Formula & Space group & System & experiment & Theory & Computed band gap [eV] \\
\hline
Pd$_3$Cu & Pmmm & - & - & HSE03 & 0.00 \\
kesterite copper zinc germanium sulfide & I$\bar{4}$ & - & band gap 2.11 eV (10 K, optical transmission) & r²SCAN & 1.02 \\
NbSi$_4$C$_5$ & P3m1 & - & - & HLE17 & 0.00 \\
SrSc2In3 & P4/mmm & on the lattice of CaSc2In3 & - & GGA-PBEsol & 0.00 \\